Y$_3$Sc$_2$GaN$_6$ (yttrium scandium gallium nitride) (Cm)
functional: HSE03
calculated largest gap near E$_F$: 1.493 eV
calculated E$_{gap}$ (HOMO-LUMO): 1.493 eV

Cd$_7$BiSe$_8$ (cadmium bismuth selenide) (Cm), close pair
functional: HSE06 hybrid DFT
calculated largest gap near E$_F$: 1.204 eV
calculated E$_{gap}$ (HOMO-LUMO): 0.061 eV

cubic yttrium oxide, H on the O site (H$_{\mathrm{O}}$), 1 in 24
functional: GW (G₀W₀@HSE06)
calculated largest gap near E$_F$: 3.680 eV
calculated E$_{gap}$ (HOMO-LUMO): 2.213 eV
observed: undoped Y2O3 (cubic, Ia-3): band gap = 5.6 eV

Hg$_2$ZnS$_3$ (mercury zinc sulfide) (C2), Au on the Hg site (Au$_{\mathrm{Hg}}$), 1 in 8
functional: MS-B86bl
calculated largest gap near E$_F$: 1.201 eV
calculated E$_{gap}$ (HOMO-LUMO): 0.000 eV

GeSe2 (I-42d), Bi substituting for Ge, 1 in 16
functional: r2SCAN+D3(BJ)
calculated largest gap near E$_F$: 1.004 eV
calculated E$_{gap}$ (HOMO-LUMO): 0.203 eV
observed: undoped GeSe2 (amorphous, glass): optical gap = 2.24 eV (approximate)

SrCuNiF6 (C2)
functional: HSE06 hybrid DFT
remark: doubtful
calculated largest gap near E$_F$: 4.396 eV

c-Zr3N4 (I-43d), Ni substituting for Zr, 1 in 12
functional: r2SCAN0
remark: doubtful: the cell isn't fully relaxed
calculated largest gap near E$_F$: 0.707 eV
calculated E$_{gap}$ (HOMO-LUMO): 0.000 eV
net magnetic moment of the simulation cell (spin only): 0.750 Bohr magnetons
maximum spin magnetic moment on a single atom: 1.552 Bohr magnetons
observed: undoped Zr3N4 (cubic (c-Zr3N4), I-43d): band gap = 1.6 eV

Li3SbS4 (I-42m)
functional: HISS
calculated largest gap near E$_F$: 4.045 eV
calculated E$_{gap}$ (HOMO-LUMO): 4.045 eV

ordered Cd$_{0.5}$Zn$_{0.5}$O (Pna2$_1$)
functional: B3LYP
calculated largest gap near E$_F$: 1.913 eV
calculated E$_{gap}$ (HOMO-LUMO): 1.913 eV

germanium (P$\bar{3}$m1)
functional: HSE06 hybrid DFT
calculated largest gap near E$_F$: 0.394 eV
calculated E$_{gap}$ (HOMO-LUMO): 0.394 eV

Ag3PS4 (Pmn21)
functional: HSE06 hybrid DFT
calculated largest gap near E$_F$: 2.296 eV
calculated E$_{gap}$ (HOMO-LUMO): 2.296 eV
observed: band gap = 2.43 eV (powder, diffuse reflectance)

double perovskite Ca$_2$OsInO$_6$, neutral O-site vacancy (V$_{\mathrm{O}}$) (next to 1 Ca, 1 In and 1 Os), 40-atom cell
functional: CAM-B3LYP
remark: not the ground state
calculated largest gap near E$_F$: 4.742 eV
calculated E$_{gap}$ (HOMO-LUMO): 4.742 eV
net magnetic moment of the simulation cell (spin only): 12 Bohr magnetons
maximum spin magnetic moment on a single atom: 1.730 Bohr magnetons

HfSnGe$_2$O$_8$ (Imm2)
functional: HSE12s+SOC
calculated largest gap near E$_F$: 3.901 eV
calculated E$_{gap}$ (HOMO-LUMO): 3.901 eV

Na$_2$BiSbTe$_4$ (P2/m), Si on the Sb site (Si$_{\mathrm{Sb}}$), 1 in 4
functional: DD-RSH-CAM
calculated largest gap near E$_F$: 0.501 eV
net magnetic moment of the simulation cell (spin only): 1 Bohr magnetons
maximum spin magnetic moment on a single atom: 0.154 Bohr magnetons

WMoS$_3$Se (Cm), neutral Mo-site vacancy (V$_{\mathrm{Mo}}$), 36-atom cell
functional: HSE06+D3(BJ)
calculated largest gap near E$_F$: 0.639 eV
calculated E$_{gap}$ (HOMO-LUMO): 0.278 eV

Cd$_3$HgZn$_2$Te$_6$ (cadmium mercury zinc telluride) (Pm), neutral Te-site vacancy (V$_{\mathrm{Te}}$) (next to 2 Cd, 1 Hg and 1 Zn), 24-atom cell
functional: r2SCAN meta-GGA
calculated largest gap near E$_F$: 1.052 eV
calculated E$_{gap}$ (HOMO-LUMO): 1.052 eV